{"compound": "LuVHg", "space_group": "Fmm2", "system": "-1% biaxial strain in the (010) plane", "method": "DFT-PBEsol", "largest single-site spin moment (m_max) [μB]": 2.474, "ΔE vs. the undeformed cell [meV/atom]": 2.729, "average in-plane stress (tensile positive) [GPa]": -2.099}
{"compound": "Mn5Cr2SbO12", "space_group": "C2/m", "method": "DFT (r2SCAN)", "largest single-site spin moment (m_max) [μB]": 3.890}
{"compound": "Fe2Co4InPb", "space_group": "R-3m", "method": "DFT-PBE", "largest single-site spin moment (m_max) [μB]": 2.927}
{"compound": "titanium manganese molybdenum oxide TiMnMoO7", "space_group": "P-1", "method": "PBE+U", "largest single-site spin moment (m_max) [μB]": 3.000}
{"compound": "strontium zirconium manganese oxide Sr3ZrMn2O9", "space_group": "P63/mmc", "method": "DFT (r2SCAN)", "largest single-site spin moment (m_max) [μB]": 2.790}
{"compound": "GeCrTe3", "space_group": "R-3", "system": "+2% (0001) biaxial strain, out-of-plane dimension fixed", "method": "DFT (LDA)", "largest single-site spin moment (m_max) [μB]": 3.475, "measured": "unstrained GeCrTe3 (layered van der Waals crystal, ferromagnetic, R-3): ordered moment = 3 μB (single crystal, for Cr, 10 K, magnetization)"}
{"compound": "yttrium vanadium cobalt carbide YVCo3C", "space_group": "P6/mmm", "method": "DFT-PBE", "largest single-site spin moment (m_max) [μB]": 0.000}
{"compound": "Sc2BiFeO6", "space_group": "R3", "system": "+4.5% biaxial strain in the (11-20) plane, other dimensions held", "method": "DFT-PBEsol", "largest single-site spin moment (m_max) [μB]": 3.915, "ΔE vs. the undeformed cell [meV/atom]": 41.23, "average in-plane stress (tensile positive) [GPa]": 11.01}
{"compound": "CrOCl", "system": "two-dimensional crystal", "method": "DFT-PBEsol", "largest single-site spin moment (m_max) [μB]": 2.391}
{"compound": "lithium vanadium fluoride LiVF4", "space_group": "I41md", "method": "DFT-PBEsol", "largest single-site spin moment (m_max) [μB]": 1.480}
{"compound": "SrBiFeMnO6", "space_group": "R3", "system": "-1.5% uniaxial strain along [0001]", "method": "DFT-PBE", "largest single-site spin moment (m_max) [μB]": 3.810, "ΔE vs. the undeformed cell [meV/atom]": 1.694, "σ_uniaxial (tensile > 0) [GPa]": -2.770}
{"compound": "copper fluoride CuF2", "space_group": "Pbca", "method": "r2SCAN+D3(BJ)", "largest single-site spin moment (m_max) [μB]": 0.742, "measured": "CuF2 (monoclinic distorted rutile, P21/c): ordered moment = 0.75 μB (for Cu, neutron powder diffraction)"}